First-principles data

[PBEsol] Pt4Al3Ge (Pm): formation energy = -0.83 eV per atom
[PBEsol] Hf4AuSiC2 (P-6m2): formation energy = -0.81 eV per atom
[LDA] HfAgSn2 (P4/mmm) (remark: doubtful: it includes the strain energy of another functional's geometry): formation energy = -0.16 eV per atom
[PBEsol] ordered LaZn0.5Cd1.5 (P-6m2): formation energy = -0.35 eV per atom
[r2SCAN] La2PtGa (Amm2): formation energy = -0.93 eV per atom
[PBEsol] ordered PtS0.5Se0.5Te (R3m) (remark: doubtful: it includes the strain energy of another functional's geometry): formation energy = 0.04 eV per atom
[SevenNet-l3i5 (machine-learned potential)] Au2PdCuIn2 (P-4m2): formation energy = -0.11 eV per atom
[r2SCAN] Be4Te3O (P-43m): formation energy = -0.67 eV per atom
[SCAN] La2AuAl7 (P-4m2): formation energy = -0.59 eV per atom
[PBEsol] Cu2Ag2Zn (I4/mmm): formation energy = 0.00 eV per atom
[LDA] SrYAl2Ga2 (Imm2): formation energy = -0.47 eV per atom
[rev-vdW-DF2] Sr2CuSi (Amm2): formation energy = -0.27 eV per atom
[r2SCAN] SrAg2P (I-4m2): formation energy = -0.45 eV per atom
[r2SCAN] YRhTe (F-43m): formation energy = -1.26 eV per atom
[SCAN] ordered AgInSe0.5S1.5 (C2) (remark: doubtful: it includes the strain energy of another functional's geometry): formation energy = -0.53 eV per atom
[rev-vdW-DF2] BaAsSi (P-6m2): formation energy = -0.51 eV per atom
[PBEsol] V4GaSnC2 (P-6m2): formation energy = -0.50 eV per atom
[PET-OMAD-S (machine-learned potential)] ordered Cd0.2Mg0.8S0.4Se0.6 (R3m): formation energy = -1.14 eV per atom
[HSE06] Cr2Ni3Pt3 (Fmmm) (remark: doubtful: the cell isn't fully relaxed): formation energy = -0.31 eV per atom
[rVV10] PtPdTe3S (P3m1): formation energy = -0.31 eV per atom
[r²SCAN+D3(BJ)] 4H-SnS2 (P63mc): formation energy = -0.58 eV per atom [experiment: SnS2 (P-3m1): formation enthalpy = -153 kJ/mol]
[HSE06] Sc2Ti4C3 (C2/m): formation energy = -0.68 eV per atom
[WC] MgAl2Se4 (I-42m): formation energy = -0.95 eV per atom
[SevenNet-0 (machine-learned potential)] FeInAl2 (I4/mmm): formation energy = 0.09 eV per atom
[LDA] AgPdO2 (Pmmm): formation energy = -0.61 eV per atom
[r2SCAN] ZrSnPtSe6 (Cm) (remark: doubtful: it includes the strain energy of another functional's geometry): formation energy = -0.79 eV per atom
[BEEF-vdW] Ti2WAu (Ama2): formation energy = -0.11 eV per atom
[HSE06] ordered Ba2Sb0.5As0.5 (P4/mmm): formation energy = -1.01 eV per atom
[r²SCAN+SOC] ordered SrZn0.5Cd1.5SnSi (C2) (remark: doubtful: it includes the strain energy of another functional's geometry): formation energy = -0.29 eV per atom
[PBEsol] HgSnCl6 (R-3): formation energy = -0.82 eV per atom
[r2SCAN] In7NAs6 (R3m): formation energy = -0.24 eV per atom
[PBEsol] AgSnSb (F-43m): formation energy = 0.03 eV per atom